Simulation summary

With PET-MAD-S 1.6 (machine-learned potential), we obtain for Mo3Nb2HfN6 (P3m1, #156) (+1.5% [1-100] uniaxial strain) an energy relative to the unstrained cell of 2.589 meV/atom and a uniaxial stress, positive in tension of 5.165 GPa.
With r2SCAN meta-GGA, we obtain for PbCdTe2 (P3m1, #156) (remark: doubtful: it includes the strain energy of another functional's geometry) an energy of formation of -0.4 eV/atom.
With DFT-LDA, we obtain for MgSnO2 (P4/nmm) an energy of formation of -2.1 eV/atom.
With LAK, we obtain for RuMnAs (P-62m, #189) a net moment of 1.4 μB/atom. In the lab, it shows a saturation moment per atom of 1.32 μB (powder, saturation magnetization).
With PET-OMat-S (machine-learned potential), we obtain for CdPbSeTe (R3m, #160) a volume of 29 Å³/atom.
Calculations on Ga8Ca3 (Immm, #71) (biaxial ε∥ = +1%, (001) plane) with PBE+D3 yield a density of states within about 0.4 eV of the Fermi level of 0.355 states/eV per atom.
With r2SCAN meta-GGA, we obtain for 3C-aluminum nitride (+2% biaxial strain in (111), no Poisson relaxation) (remark: without LO-TO splitting) a top optical phonon of 640 cm-1. When AlN (F-43m) is measured, the highest zone-centre phonon is 646 cm⁻¹ (film, infrared spectroscopic ellipsometry).
With r²SCAN+D4, we obtain for GaIn2PSb2 (P3m1, #156) an energy of formation of -0.2 eV/atom.
With LAK, we obtain for clinoenstatite-type magnesium metagermanate (remark: doubtful: it includes the strain energy of another functional's geometry) an energy of formation of -2.4 eV/atom. In the lab, MgGeO3 (phase not stated) shows a formation enthalpy of -1208.3 kJ/mol (298 K).
Calculations on AlGa2N3 (Immm, #71) (-1% [001] uniaxial strain) with optB88-vdW yield a mean electron mass of 0.29 m_e.
Calculations on SnSi2O6 (C2/c, #15) (biaxial ε∥ = -1%, (100) plane) with rigid-ion Morse (force field) yield an energy relative to the unstrained cell of 2.072 meV/atom and a mean in-plane stress, positive in tension of -2.730 GPa.
With DFT-LDA, we obtain for Mo2BaAs2 (I4/mmm, #139) a density of states within about 0.2 eV of the Fermi level of 0.686 states/eV per atom.